Simulation summary

rSCAN predicts that LaYSc2O6 in I-42m (under biaxial strain of +0.5% in the (110) plane) has a calculated Eg of 3.68 eV.
PET-OMat-S (machine-learned potential) gives α-WP2 (under biaxial strain of -0.5% in the (001) plane) a volume per atom of 14.8 Å3/atom. Measurements on unstrained WP2 (C2/m) find a volume of 14.60 Å³/atom (diffraction).
DFT-PBE predicts that 4H-ZnS in P6_3mc (under biaxial strain of -4.5% in the (0001) plane) has an energy relative to the unstrained structure of 40.95 meV per atom and a mean biaxial stress (tension positive) of -7.398 GPa.
DFT-PBE predicts that Ge3NbO8 in P-4m2 (remark: doubtful) has a mean density of states in a window of roughly ±0.4 eV centred on EF of 0.206 states/eV per atom.
DFT-r2SCAN gives Ta5Ge3 in I4/mcm (under biaxial strain of -0.5% in the (001) plane) a mean density of states in a window of roughly ±0.4 eV centred on EF of 0.347 states/eV per atom, an energy relative to the unstrained structure of 1.086 meV per atom and a mean biaxial stress (tension positive) of -2.043 GPa.
DFT-PBE gives CdZn2Se3 in Cm (Imm2 ordered phase) a volume per atom of 25.5 Å3/atom.
HSE06@PBE gives CdSe in P6_3mc a calculated direct band gap of 1.237 eV. As measured, CdSe (hexagonal, P63mc) has a band gap of 1.7 eV.
PBE+D3 gives Al3PAs2 in Imm2 (under uniaxial strain of -1.5% in the [010] direction) a volume per atom of 22.3 Å3/atom.
DFT-r2SCAN gives ordered Si2.5Ge0.5N4 in Pm (under biaxial strain of +1.5% in the (001) plane) a maximum distance from Ge to its first-shell neighbors of 1.841 angstrom and a perpendicular strain ε⊥ along the (001) normal of -1.078 %.
SevenNet-0 (machine-learned potential) predicts that K2Li2Ta3NbO12 in R3 (remark: without LO-TO splitting) has an ω_max(Γ) of 911 cm⁻¹.
MACE-MPA-0 (machine-learned potential) gives Heusler Ni2MnSn a volume per atom of 14.0 Å3/atom. Measurements on it find a volume of 13.91 Å³/atom (diffraction).
DFT (LDA) predicts that a sheet of CrSe2 (+1% uniaxial strain in its plane, at right angles to a shortest lattice vector) has a magnetization M of 0.70 Bohr magnetons per atom.
PBE0@PBE predicts that Li2TaNbO6 in C2 (under uniaxial strain of +3% in the [001] direction) has a calculated Eg of 6.61 eV.
PET-OMAD-S (machine-learned potential) gives Li2NbSbSe6 in R-3 a shear modulus (VRH average) of 18.08 GPa, an E_VRH of 47.22 GPa, an elastic stiffness c11 of 59.12 GPa, an elastic stiffness c12 of 18.71 GPa, an elastic stiffness c13 of 37.24 GPa and an elastic stiffness c33 of 76.62 GPa.
DFT-PBEsol predicts that matlockite (PbFCl) in P4/nmm (under 4 GPa) has a harmonic mean of the directional hole effective masses of 0.847 m_e.
MS2 predicts that Cs2K3LiO2Te in P-4m2 (remark: doubtful: it includes the strain energy of another functional's geometry) has a heat of formation of -1.11 eV atom⁻¹.
DFT-PBE predicts that Nb2CN in Pmm2 has a calculated Eg of 0.00 eV.
r2SCAN+rVV10 predicts that W in Im-3m has a mean density of states in a window of roughly ±0.2 eV centred on EF of 0.386 states/eV per atom, a mean Fermi velocity ⟨vF⟩ of 8.567 10⁵ m/s, a shear modulus (VRH average) of 162.4 GPa, an E_VRH of 417.7 GPa, an elastic stiffness c11 of 555.8 GPa and an elastic stiffness c12 of 209.5 GPa. In the lab, W (Im-3m) shows a shear modulus of 150 GPa, a Young's modulus of 411 GPa (fiber), a C11 of 501 GPa (bcc) and a C12 of 204.4 GPa (bcc, 298 K).
WC predicts that TiWCN in R3m has a mean density of states in a window of roughly ±0.2 eV centred on EF of 0.331 states/eV per atom and a mean Fermi velocity ⟨vF⟩ of 6.300 10⁵ m/s.
vdW-DF-C09 gives NbPCl in P-6m2 (under 1.5 GPa) a mean density of states in a window of roughly ±0.4 eV centred on EF of 0.634 states/eV per atom.
DFT-PBE predicts that GeSi2N4 in Pm has a length of lattice vector a of 7.807 angstrom, a lattice parameter b of 2.987 angstrom, a length of lattice vector c of 7.818 angstrom, a density ρ of 3.879 g cm⁻³, a mean nearest-neighbor separation of 1.764 angstrom and a conventional unit-cell parameter β of 119.8 deg.
DFT (LDA) gives Sr3FeN3 in P6_3/m (at the lattice parameters of Ba3FeN3) a largest local magnetic moment (spin contribution) of 1.583 μ_B.
DFT-r2SCAN predicts that EuBi3 in P4/mmm (under biaxial strain of -1.5% in the (001) plane) has a magnetization M of 0.00 Bohr magnetons per atom.
DFT-PBE predicts that HfGe2TiO8 in Cmmm has a density ρ of 6.427 g cm⁻³, a mean nearest-neighbor separation of 1.949 angstrom, a length of lattice vector a of 6.517 angstrom, a lattice parameter b of 6.613 angstrom, a length of lattice vector c of 5.989 angstrom and a Ge-site bond length averaged over the 6 nearest neighbours of 1.941 angstrom.
PET-OMAD-S (machine-learned potential) predicts that TiVMoN3 in P3m1 (remark: without LO-TO splitting) has an ω_max(Γ) of 634 cm⁻¹.
DFT-r2SCAN gives K2NaAlF6 in Fm-3m ((111) biaxial strain, ε∥ = +2%, ε⊥ = 0) a calculated direct band gap of 7.901 eV.
PET-OMAD-S (machine-learned potential) gives hcp Re in P63/mmc (+0.75% biaxial strain in the (0001) plane) a volume per atom of 14.7 Å3/atom. As measured, unstrained Re (P63/mmc) has a volume of 14.71 Å³/atom (diffraction).
EAM (force field) predicts that CoFe in Pm-3m (-2% uniaxial strain along [111]) has an energy relative to the unstrained structure of 4.892 meV per atom and a σ (uniaxial, tension positive) of -7.132 GPa.
PBE+D3(BJ) predicts that B2NP in Cmm2 (under 4 GPa) has a volume per atom of 11.3 Å3/atom.
DFT-PBEsol gives CdMnTe2 in Cm (under uniaxial strain of +3% in the [100] direction) a volume per atom of 31.7 Å3/atom.
GW (G0W0 from PBE) predicts that LaTaO4 in P-4m2 has a calculated Eg of 3.28 eV.
MACE-MPA-0+D3(BJ) (machine-learned potential) gives CaSnO3 in R3m an energy per atom referenced to the Pm-3m structure of -22.92 meV per atom.